Computed values

HISS gives a Pb-for-Al substitution (Pb(Al)) (next to 6 Al, 2 Nb and 4 Ti) in Ti4NbAl5 [Cm, no. 8] (substituted fraction x = 1/15) a DOS near EF (about ±0.4 eV) of 0.445 states/eV per atom.
r2SCAN gives a neutral Ag antisite on the vanadium site (Ag(V)) in VAgAl2 [P4/mmm, no. 123] (32-atom supercell) a DOS near EF (about ±0.4 eV) of 0.397 states/eV per atom.
HISS gives a neutral Ti monovacancy (V(Ti)) in Ti3In [Pm-3m, no. 221] (32-atom supercell) a DOS near EF (about ±0.4 eV) of 0.802 states/eV per atom.
HSE06 gives a neutral K antisite on the La site (K(La)) in KLaFe2O6 [P4/mmm, no. 123] (40-atom supercell) a DOS near EF (about ±0.4 eV) of 0.098 states/eV per atom, a spin polarization near the Fermi level of 65.24 % and a highest spin magnetic moment among all atomic sites of 3.512 μB.
TM predicts that a Mn-for-Ta substitution (Mn(Ta)) in TiTaRuCo [Pmmm, no. 47] (substituted fraction x = 1/8) has a DOS near EF (about ±0.4 eV) of 0.569 states/eV per atom, a spin polarization near the Fermi level of 42.62 %, a net magnetic moment of the simulation cell (spin only) of 15.94 μB and a highest spin magnetic moment among all atomic sites of 3.575 μB.
PBEsol predicts that an As-for-Au substitution (As(Au)) in Ba2AuS3 [C2/m, no. 12] (substituted fraction x = 1/5) has a DOS near EF (about ±0.4 eV) of 0.103 states/eV per atom.
PBEsol predicts that TiWSi4 [C2/m] has a DOS near EF (about ±0.4 eV) of 0.448 states/eV per atom.
HSE06 predicts that NbSiBi [P4/nmm, no. 129] has a DOS near EF (about ±0.4 eV) of 0.222 states/eV per atom.
r²SCAN-L gives Hf2Ta2V3C7 [R3m] a DOS near EF (about ±0.4 eV) of 0.380 states/eV per atom.
r2SCAN gives AuBiTe [P213, no. 198] a DOS near EF (about ±0.4 eV) of 0.420 states/eV per atom.
r²SCAN+SOC gives a Mg-for-Sc substitution (Mg(Sc)) in ScBiRu2O6 [R3, no. 146] (substituted fraction x = 1/4) (remark: doubtful: the average over energy may be far from the value at the Fermi level itself, and can even change the other way) a DOS near EF (about ±0.4 eV) of 0.661 states/eV per atom.
PBEsol predicts that Ga4AlN2AsP2 [Pm, no. 6] has a DOS near EF (about ±0.4 eV) of 0.087 states/eV per atom and an energy of mixing ΔE_mix (reference states: Ga4AlN2P3 and Ga4AlN2As3, both in space group R3m) of 4.858 meV per atom.
HSE12s gives a Ru-for-Ti substitution (Ru(Ti)) in Pb2TiNbO6 [P4/mmm, no. 123] (substituted fraction x = 1/4) a DOS near EF (about ±0.4 eV) of 0.131 states/eV per atom.
HSE06 gives a neutral Ag monovacancy (V(Ag)) in AgCu2SbTe4 [I-42m, no. 121] (40-atom supercell) a DOS near EF (about ±0.4 eV) of 0.252 states/eV per atom.
HSE06 predicts that an Al-for-Si substitution (Al(Si)) (site 2 of 3) in SrSi6 [Cmcm, no. 63] (substituted fraction x = 1/36) has a DOS near EF (about ±0.4 eV) of 0.220 states/eV per atom.
rev-vdW-DF2 predicts that La3AuAl3Si2 [P31m, no. 157] has a DOS near EF (about ±0.4 eV) of 0.475 states/eV per atom.
r2SCAN predicts that a Cu-for-Mn substitution (Cu(Mn)) in MnIr3 [P-6m2, no. 187] (substituted fraction x = 1/9) has a DOS near EF (about ±0.4 eV) of 0.981 states/eV per atom.
PBEsol gives a Ti-for-vanadium substitution (Ti(V)) in VRu2Si [P4/mmm, no. 123] (substituted fraction x = 1/8) (remark: doubtful) a DOS near EF (about ±0.4 eV) of 0.879 states/eV per atom, a spin polarization near the Fermi level of 6.19 %, a net magnetic moment of the simulation cell (spin only) of 0.861 μB and a highest spin magnetic moment among all atomic sites of 0.610 μB.
LDA predicts that Mn3Ga [P21/m] (remark: doubtful) has a DOS near EF (about ±0.4 eV) of 1.240 states/eV per atom, a spin polarization near the Fermi level of 2.68 % and a highest spin magnetic moment among all atomic sites of 1.687 μB. Experiment gives Mn3Ga (I4/mmm) an ordered moment of 2 μB (powder, for Mn, neutron diffraction).
r²SCAN+D3(BJ)-ATM predicts that MgScPt4Si2 [Amm2, no. 38] has a DOS near EF (about ±0.4 eV) of 0.282 states/eV per atom.
rev-vdW-DF2 predicts that SbS [Cm, no. 8] (remark: doubtful) has a DOS near EF (about ±0.4 eV) of 0.149 states/eV per atom.
r²SCAN+rVV10 predicts that CrRh2Se4 [P-1] has a DOS near EF (about ±0.4 eV) of 0.345 states/eV per atom and a highest spin magnetic moment among all atomic sites of 3.336 μB.
r2SCAN predicts that Mo2P3 [Amm2, no. 38] has a DOS near EF (about ±0.4 eV) of 0.206 states/eV per atom.
HSE06 predicts that LaPt6Ga4 [P-6m2, no. 187] has a DOS near EF (about ±0.4 eV) of 0.341 states/eV per atom.
optPBE-vdW predicts that the neutral Ga self-interstitial (Ga(i)) in Ba6GaSb2 [P31m, no. 157] (27-atom supercell) has a DOS near EF (about ±0.4 eV) of 0.766 states/eV per atom.
TPSS gives Pd16Te15Cl [P-6m2] a DOS near EF (about ±0.4 eV) of 0.537 states/eV per atom.
HSE06 gives a Ti-for-Zr substitution (Ti(Zr)) (site 3 of 4) in HfZr4C2N3 [I4mm, no. 107] (substituted fraction x = 1/20) a DOS near EF (about ±0.4 eV) of 0.216 states/eV per atom.
HISS gives a neutral Ti antisite on the Pt site (Ti(Pt)) (site 1 of 2) in TiPt3Te8 [P-3m1, no. 164] (36-atom supercell) a DOS near EF (about ±0.4 eV) of 0.326 states/eV per atom.
r2SCAN gives CrWN2 [Cm] a DOS near EF (about ±0.4 eV) of 0.357 states/eV per atom and a highest spin magnetic moment among all atomic sites of 2.910 μB.
LDA predicts that Sc6RuP2 [P31m, no. 157] has a DOS near EF (about ±0.4 eV) of 1.063 states/eV per atom.
PBEsol gives Ti4GeC2P [P-6m2, no. 187] a DOS near EF (about ±0.4 eV) of 0.417 states/eV per atom.
r²SCAN+rVV10 gives Sb substituting for Mo (site 2 of 2) in TiMo2TaSe8 [Pmm2] (1 in 8) a DOS near EF (about ±0.4 eV) of 0.436 states/eV per atom.